Formula, Space group, Case, experiment, Functional, Remark, Result
TaPtTe5, P21/m, -, -, DFT-r2SCAN, -, density of states within about 0.4 eV of the Fermi energy 0.254 states/eV per atom
(110) quaternary Heusler CoCrFeGe surface, -, d_slab = 4.0 Å, -, BEEF-vdW, doubtful, magnetic moment 0.3 μB/atom
Pb4S2SeTe, "Pm, #6", "neutral V_Pb center (next to 1 S, 4 Se and 1 Te), 32-atom cell, μi = μi(pure element)", -, DFT-r2SCAN, doubtful: it includes the strain energy of another functional's geometry, E_f 2.3 eV
Al6BaPt4, "P-6m2, #187", "neutral V_Pt center (8-fold site), 33-atom cell, μi = μi(pure element)", -, SOGGA, doubtful: it includes the strain energy of another functional's geometry, E_f 2.9 eV
L12 Cu3Pd, "Pm-3m, #221", "In_Cu center, 1 out of 24", -, r2SCAN+rVV10, doubtful: it includes the strain energy of another functional's geometry, substitutional energy -0.7 eV
AuZr8, "I4/mmm, #139", -, -, r2SCAN+SOC, -, density of states within about 0.2 eV of the Fermi energy 1.238 states/eV per atom
(100) AgSe2Y surface, "P-421m, #113", d_slab = 16.6 Å, -, TASK, -, CBM depth below vacuum 3.9 eV
(100) Ba2IrO4 surface, "I4/mmm, #139", d_slab = 6.0 Å, "Ba2IrO4 (I4/mmm): band gap 0.11 eV (film, 295 K, optical absorption edge)", DFT-HSE06, -, calculated band-gap energy 0.0 eV